cubic Li₃Sb, under an applied pressure of 4.5 GPa by GW (G0W0 from PBE) -> computed lowest direct bandgap 3.692 eV; vs expt.: Li3Sb (Fm-3m): smallest direct gap 3.1 eV (film, optical)